DFT-PBE gives Sn substituting for In in In2MnFeO6 (P-6m2) (1 in 6) (remark: not the ground state; doubtful) an electronic DOS in a window of about ±0.4 eV centered on the Fermi energy of 0.241 states/eV per atom and a spin polarization near the Fermi level of -50.85 %.
rSCAN gives a substitutional Sb impurity at the S site (site 3 of 6) in TaWS$_{3}$Se (P3m1) (5.56% Sb doping) an electronic DOS in a window of about ±0.4 eV centered on the Fermi energy of 0.338 states/eV per atom.
DFT-PBEsol gives Ni substituting for Ir in Al2Ir (P4/mmm) (1 in 8) an electronic DOS in a window of about ±0.4 eV centered on the Fermi energy of 0.350 states/eV per atom.
rev-vdW-DF2 gives a substitutional Bi impurity at the Sn site (next to 1 S and 5 Se) in TiSn$_{2}$SSe$_{5}$ (Cm) (substituted fraction x = 1/6) an electronic DOS in a window of about ±0.4 eV centered on the Fermi energy of 0.320 states/eV per atom.
DFT-PBEsol predicts that FePt$_{2}$Ni$_{3}$ (P4/mmm) has an electronic DOS in a window of about ±0.4 eV centered on the Fermi energy of 1.257 states/eV per atom, a spin polarization near the Fermi level of -41.37 %, an elastic modulus C$_{44}$ of 126.8 GPa and a maximum site-projected spin moment of 2.742 μB.
DFT-r2SCAN predicts that a neutral Al-on-Pt antisite in PtCuAl4 (I422) (24-atom cell) has an electronic DOS in a window of about ±0.4 eV centered on the Fermi energy of 0.340 states/eV per atom.
DFT (LDA) gives a neutral In vacancy (4-fold site) in In$_{2}$Al$_{4}$N$_{5}$P (P3m1) (calculated in a cell of 36 atoms) an electronic DOS in a window of about ±0.4 eV centered on the Fermi energy of 0.231 states/eV per atom.
DFT-PBE predicts that a substitutional S impurity at the C site in TiMoC (P3m1) (substituted fraction x = 1/9) has an electronic DOS in a window of about ±0.4 eV centered on the Fermi energy of 0.591 states/eV per atom.
DFT-PBE predicts that Ta$_{3}$Al$_{5}$ (Pmmm) has an electronic DOS in a window of about ±0.4 eV centered on the Fermi energy of 0.494 states/eV per atom.
revTPSS gives Co$_{3}$NiSi$_{8}$ (Pmmm) an electronic DOS in a window of about ±0.4 eV centered on the Fermi energy of 0.248 states/eV per atom.
DFT (LDA) predicts that a substitutional Pb impurity at the Pt site in CaF2-type PtGa$_{2}$ (substituted fraction x = 1/8) has an electronic DOS in a window of about ±0.4 eV centered on the Fermi energy of 0.372 states/eV per atom.
DFT-r2SCAN predicts that CoTi (Pm$\bar{3}$m) has an electronic DOS in a window of about ±0.4 eV centered on the Fermi energy of 0.625 states/eV per atom, a spin polarization near the Fermi level of 63.67 %, a Voigt–Reuss–Hill shear modulus of 87.79 GPa, a Hill-averaged Young's modulus of 222.7 GPa, an elastic modulus C$_{11}$ of 275.2 GPa and an elastic modulus C$_{12}$ of 102.8 GPa. Measurements on it find a shear modulus of 54 GPa, a Young's modulus of 143 GPa, a C11 of 203 GPa (rectangular parallelepiped resonance) and a C12 of 129 GPa (rectangular parallelepiped resonance).
DFT-PBEsol gives TaSiC$_{2}$ (P3m1) an electronic DOS in a window of about ±0.4 eV centered on the Fermi energy of 0.303 states/eV per atom.
BLYP gives a substitutional Nb impurity at the Zr site in Co$_{2}$ZrSi$_{2}$ (I4/mmm) (substituted fraction x = 1/5) an electronic DOS in a window of about ±0.4 eV centered on the Fermi energy of 0.565 states/eV per atom.
DFT (LDA) predicts that a sheet of Ta3MoS8 has an electronic DOS in a window of about ±0.4 eV centered on the Fermi energy of 0.496 states/eV per atom.
DFT (LDA) predicts that W2CoNi (Pmmm) has an electronic DOS in a window of about ±0.4 eV centered on the Fermi energy of 0.781 states/eV per atom.
DFT (LDA) predicts that a substitutional Zn impurity at the Al site (3-fold site) in IrAl$_{3}$ (P6$_{3}$/mmc) (16.7% Zn doping) has an electronic DOS in a window of about ±0.4 eV centered on the Fermi energy of 0.170 states/eV per atom.
WC predicts that a neutral P vacancy in NbP (P$\bar{6}$m2) (calculated in a cell of 36 atoms) (remark: doubtful: the average over energy may be far from the value at the Fermi level itself, and can even change the other way) has an electronic DOS in a window of about ±0.4 eV centered on the Fermi energy of 0.365 states/eV per atom.
DFT-PBE predicts that a substitutional N impurity at the O site in rutile-type RuO$_{2}$ (substituted fraction x = 1/16) (remark: doubtful: the average over energy may be far from the value at the Fermi level itself, and can even change the other way) has an electronic DOS in a window of about ±0.4 eV centered on the Fermi energy of 0.639 states/eV per atom.
DFT-PBE gives Zr$_{3}$TiN$_{4}$ (Pmmm) an electronic DOS in a window of about ±0.4 eV centered on the Fermi energy of 0.370 states/eV per atom.
rSCAN predicts that Ta$_{2}$N (P$\bar{3}$1m) has an electronic DOS in a window of about ±0.4 eV centered on the Fermi energy of 0.345 states/eV per atom.
DFT-r2SCAN predicts that N substituting for O in cubic perovskite BaMoO3 (Pm-3m) (4.17% N) has an electronic DOS in a window of about ±0.4 eV centered on the Fermi energy of 0.361 states/eV per atom.
DFT (LDA) gives a substitutional As impurity at the Si site in MoNiSi (F$\bar{4}$3m) (substituted fraction x = 1/8) an electronic DOS in a window of about ±0.4 eV centered on the Fermi energy of 1.459 states/eV per atom, a net spin magnetisation per cell of 0.000 μB and a maximum site-projected spin moment of 0.000 μB.
DFT-PBE predicts that Ti$_{3}$NiSi$_{4}$ (Pmc2$_{1}$) has an electronic DOS in a window of about ±0.4 eV centered on the Fermi energy of 0.555 states/eV per atom.